Calculated properties

In the lab, GaSe (P-6m2) shows an ionisation energy of 5.4 eV (ultraviolet photoemission in ultrahigh vacuum). HSE06@PBE gives a freestanding sheet of 2H beta-gallium monoselenide (3L) a VBM depth below vacuum of 5.68 eV.